C4H3BrN2O (P21/c): calculated and measured properties

Volume. Calculations give 11.21 Å³/atom with r2SCAN+rVV10. In the lab it is 11.87 Å³/atom (173 K, diffraction).